First-principles data

[SevenNet-l3i5 (machine-learned potential)] Al₂CuCoRu₂ [P2/m]: cell volume per atom = 13 Å³ per atom
[GFN1-xTB (tight binding)] ordered InAs₀.₅P₀.₅ [P4̄m2]: cell volume per atom = 27 Å³ per atom
[PBE] Zr2NiPdSn2 [P-4m2]: cell volume per atom = 21 Å³ per atom
[PBEsol] B4Sb3As [P-43m]: cell volume per atom = 17 Å³ per atom
[LDA] Ni [Fm3̄m]: cell volume per atom = 10 Å³ per atom [experiment: volume = 10.94 Å³/atom (293 K, diffraction)]
[PET-MAD-S 1.6+D3(BJ) (machine-learned potential)] ordered InSe₀.₅S₀.₅ [P3m1]: cell volume per atom = 28 Å³ per atom
[PBE] In₂Sb₂SeTe₅ [Cm]: cell volume per atom = 34 Å³ per atom
[PBEsol] Cs₃Sb₂I₉ [P3̄m1]: cell volume per atom = 44 Å³ per atom [experiment: volume = 46.04 Å³/atom (diffraction)]
[SevenNet-l3i5 (machine-learned potential)] InSc₅N₆ [C2/m]: cell volume per atom = 12 Å³ per atom
[SevenNet-0 (machine-learned potential)] ordered Sc₀.₅Al₀.₅N [P3m1]: cell volume per atom = 13 Å³ per atom
[PBEsol] LiNbO3-type FeGaO₃ (remark: not the ground state): cell volume per atom = 10 Å³ per atom
[GFN1-xTB (tight binding)] Si₂GeC [P4̄m2]: cell volume per atom = 16 Å³ per atom
[MACE-MPA-0 (machine-learned potential)] NbTiGe₂Si₂ [C2]: cell volume per atom = 15 Å³ per atom
[PET-OMat-S (machine-learned potential)] Fe2As [P-62m]: cell volume per atom = 13 Å³ per atom [experiment: Fe2As (P4/nmm): volume = 13.10 Å³/atom (diffraction)]
[revPBE] RuZrSr₂O₆ [I4/m]: cell volume per atom = 14 Å³ per atom
[PBEsol] Al₂RhRu [P4/mmm]: cell volume per atom = 13 Å³ per atom
[PET-OMat-S (machine-learned potential)] Sn₂CuZr [P4/nmm]: cell volume per atom = 20 Å³ per atom
[MACE-MPA-0 (machine-learned potential)] Ni₃Te₂ [P2₁/m]: cell volume per atom = 17 Å³ per atom [experiment: volume = 17.41 Å³/atom (diffraction)]
[PET-OMat-S (machine-learned potential)] In₂S₃ [R3̄c]: cell volume per atom = 23 Å³ per atom [experiment: volume = 21.83 Å³/atom (diffraction)]
[SevenNet-0 (machine-learned potential)] Cu₂SrAs₂ [I4/mmm]: cell volume per atom = 19 Å³ per atom
[PBEsol] ordered PbS₀.₅Se₀.₅ [Pmm2]: cell volume per atom = 27 Å³ per atom
[MACE-MPA-0+D3(BJ) (machine-learned potential)] Hg₂GeO₄ [Fddd]: cell volume per atom = 15 Å³ per atom [experiment: volume = 14.35 Å³/atom (diffraction)]
[MACE-MPA-0 (machine-learned potential)] Zr2N [P42/mnm]: cell volume per atom = 16 Å³ per atom
[PBE+D3(BJ)] HfZrS2Te2 [Pm]: cell volume per atom = 25 Å³ per atom